Calculated properties

PET-MAD-S 1.6 (machine-learned potential) run on trigonal Be3Zn3SeTe5 (P3m1) finished: shear modulus (Hill average) = 31.13 GPa, Young's modulus (Hill average) = 77.94 GPa, elastic constant C11 = 94.17 GPa, elastic constant C12 = 34.09 GPa, elastic constant C13 = 23.96 GPa, elastic constant C33 = 119.3 GPa
AM05 run on cubic ZrTaRu2 (Fm-3m) finished: volume = 16.1 Å³/atom
r2SCAN+D3(BJ) run on 2H-NbS2, -1.2% biaxial strain parallel to (0001) finished: lattice constant a = 3.293 Å, lattice constant c = 12.00 Å, density = 4.627 g/cm³, mean distance to the nearest neighbour = 2.462 Å, shortest distance from Nb to its first shell of neighbours = 2.462 Å, longest distance from Nb to its first shell of neighbours = 2.462 Å; vs lab value: unstrained NbS2 (P63/mmc): a = 3.33, c = 11.95 Å (X-ray diffraction); unstrained NbS2 (hexagonal, P63/mmc): density = 4.41 g/cm³
rev-vdW-DF2 run on Mg2In2Se3Te2 (P-3m1) (remark: without LO-TO splitting) finished: highest zone-center phonon frequency = 268 cm-1
HSE06 run on trigonal SrMgAu2In2 (P-3m1) finished: density of states within about 0.2 eV of the Fermi level = 0.334 states/eV per atom, shear modulus (Hill average) = 18.64 GPa, Young's modulus (Hill average) = 50.27 GPa, elastic constant C11 = 105.7 GPa, elastic constant C12 = 78.63 GPa, elastic constant C13 = 24.49 GPa
MACE-MPA-0 (machine-learned potential) run on NaCdPO4 (I-4), +1.5% biaxial strain in the (100) plane finished: energy relative to the unstrained cell = 1.556 meV/atom, mean in-plane stress, positive in tension = 1.025 GPa
BEEF-vdW run on CsLaMo2O8 (P-3m1) finished: formation energy = -2.56 eV/atom
PET-MAD-S 1.6 (machine-learned potential) run on monoclinic Y3HfZr2P6 (C2/m) finished: formation energy = -1.67 eV/atom
r²SCAN run on cinnabar CdTe (P3121), +2.4% biaxial strain parallel to (10-10) finished: volume = 32.2 Å³/atom; vs lab value: unstrained CdTe (F-43m): volume = 34.01 Å³/atom (diffraction)
PET-OMat-S (machine-learned potential) run on pseudobrookite Sc2TiO5 finished: volume = 12.8 Å³/atom
HSE06 run on rhombohedral Mn2BiS (R-3m) finished: density of states within about 0.2 eV of the Fermi level = 0.182 states/eV per atom, spin polarisation near the Fermi level = 0.63 %, largest spin moment on one atom = 4.572 μB
HSE06 run on TiCr2 (Fd-3m), +3% biaxial strain in the (001) plane finished: volume = 13.3 Å³/atom; vs lab value: unstrained TiCr2 (P63/mmc): volume = 14.05 Å³/atom (diffraction)
PBEsol run on trigonal CaMg5As4 (P-3m1), -3% biaxial strain parallel to (10-10) finished: energy relative to the unstrained cell = 12.77 meV/atom, mean in-plane stress, positive in tension = -3.241 GPa
MACE-MPA-0 (machine-learned potential) run on orthorhombic KTlCu2Cl4 (I222) finished: formation energy = -1.07 eV/atom
PBEsol+D3(BJ) run on monoclinic ordered In0.5Ga0.25Al0.25As0.25Sb0.75 (Cm) (remark: doubtful: it includes the strain energy of another functional's geometry) finished: energy of mixing from Ga3AlAsSb3 and In3AlAsSb3 in the Cm structure = -5.270 meV/atom
r2SCAN+D3(BJ)-ATM run on Ba2CdAl2O6 (C2/m) finished: static dielectric constant = 17.8
HSE06 run on tetragonal SrAgO2 (P4/mmm) finished: bulk modulus = 102 GPa
LDA run on NbIr3 (Pm-3m) finished: volume = 14.4 Å³/atom; vs lab value: volume = 14.75 Å³/atom (diffraction)
AM05 run on CaLa2Te3 (P-3m1) (remark: without LO-TO splitting) finished: highest zone-center phonon frequency = 171 cm-1
LDA run on tetragonal Cs2PbCl2At2 (I4/mmm) finished: volume = 41.0 Å³/atom
rVV10 run on Hg2PI2 (P-1) finished: computed band gap = 1.22 eV
r2SCAN0 run on orthorhombic ordered Cd0.5Hg0.5S0.25Se0.25Te0.5 (Amm2) finished: computed band gap = 1.43 eV
r²SCAN run on trigonal CsNaSeF6 (P312), -1% biaxial strain parallel to (0001) finished: volume = 20.0 Å³/atom
TM run on monoclinic NaIn2GaI4 (P2/m), uniaxially strained by +0.75% along [001] (remark: doubtful: the differences between the cells may be largely numerical noise or rounding) finished: computed smallest direct gap = 1.111 eV